Calculated properties

According to r2SCAN meta-GGA, TiIr15 in Im-3m (no spin) has a mean atomic volume of 14.2 Å3/atom.
According to r2SCAN+rVV10, ordered Cs2Mg1.5Cd1.5Te4 in I222 has a mean atomic volume of 37.6 Å3/atom.
At the r2SCAN meta-GGA level, Mn2 Ru1 V5 in P4/mmm shows a mean atomic volume of 12.9 Å3/atom.
At the r2SCAN+rVV10 level, Cs1 Pd2 Te3 in R-3m shows a mean atomic volume of 32.2 Å3/atom.
At the r2SCAN meta-GGA level, Al2 C1 Ge1 in P6_3/mmc shows a mean atomic volume of 13.1 Å3/atom.
According to r2SCAN meta-GGA, B3 Ga3 Mg1 Ni9 Tb2 in R-3m has a mean atomic volume of 12.6 Å3/atom.
According to r2SCAN0, Ba35ZnO36 in Cm has a mean atomic volume of 20.2 Å3/atom.
At the HSEsol level, Ga1 Ir1 Ru1 Zr1 in Pmmm shows a mean atomic volume of 15.0 Å3/atom.
At the r2SCAN+rVV10 level, S13 Sc2 Zr5 in P-1 shows a mean atomic volume of 23.0 Å3/atom.
According to r2SCAN+rVV10, Cs1 Ga4 Pt3 in R-3m has a mean atomic volume of 21.8 Å3/atom.
At the r2SCAN+D4 level, GaSiSe in P63mc shows a mean atomic volume of 23.2 Å3/atom.
At the r2SCAN meta-GGA level, C1 Si1 in P-3m1 shows a mean atomic volume of 10.6 Å3/atom. In experiments on C1 Si1 (27-layer polytype, R3m), the volume is 10.34 Å³/atom (diffraction).
According to r2SCAN meta-GGA, Ge1 Pt6 Rh1 in I-42m has a mean atomic volume of 15.1 Å3/atom.
According to r2SCAN meta-GGA, Ca7 O7 Ru1 in P4/nmm has a mean atomic volume of 13.8 Å3/atom.
At the r2SCAN meta-GGA level, BaLaSiO3N in Pnma shows a mean atomic volume of 14.8 Å3/atom.
According to r2SCAN+rVV10, Os1 Pd2 Te6 in P-31m has a mean atomic volume of 24.4 Å3/atom.
At the HSE06+D3 level, B17PN18 in P3m1 shows a mean atomic volume of 10.0 Å3/atom.
At the r2SCAN meta-GGA level, Co1 H1 Pt1 in P4/mmm shows a mean atomic volume of 9.8 Å3/atom.
At the HSE06 hybrid DFT level, SrO in P63/mmc shows a mean atomic volume of 17.0 Å3/atom. Experimentally, SrO (Fm-3m) has a volume of 14.99 Å³/atom (diffraction).
At the r2SCAN+rVV10 level, B3 Br1 Na4 O12 Si3 in P-43n shows a mean atomic volume of 12.6 Å3/atom.
At the r2SCAN meta-GGA level, ordered Ba0.5Sr0.5O in R-3m shows a mean atomic volume of 19.2 Å3/atom.
According to r2SCAN meta-GGA, Ba7 O24 Rb1 Zr8 in Pm-3m has a mean atomic volume of 14.9 Å3/atom.
According to r2SCAN+rVV10, Rb2MgSb4O12 in R-3 has a mean atomic volume of 13.9 Å3/atom.
According to r2SCAN meta-GGA, CaSc7In8Te16 in C2/m has a mean atomic volume of 30.9 Å3/atom.
According to r2SCAN+rVV10, B3 C1 N2 Rb2 Sr1 in C2 has a mean atomic volume of 26.2 Å3/atom.
At the r2SCAN+rVV10 level, As6 Gd1 S35 Sb17 Te1 in P1 shows a mean atomic volume of 24.4 Å3/atom.
According to DFT (PBEsol), B7 Si1 Ti4 in Cmcm has a mean atomic volume of 9.0 Å3/atom.
According to r2SCAN meta-GGA, Bi2 Hf3 Os2 in I4/mmm has a mean atomic volume of 22.3 Å3/atom.
According to r2SCAN meta-GGA, B8 Ba23 Ge1 O24 Sb8 in P3m1 has a mean atomic volume of 24.8 Å3/atom.
At the r2SCAN meta-GGA level, Co3 Ir1 Pt4 in P-3m1 shows a mean atomic volume of 13.8 Å3/atom.
According to r2SCAN meta-GGA, Nb4MoS4 in I4/m has a mean atomic volume of 16.9 Å3/atom.
According to r2SCAN meta-GGA, O11 V2 W2 in Pnma has a mean atomic volume of 14.3 Å3/atom.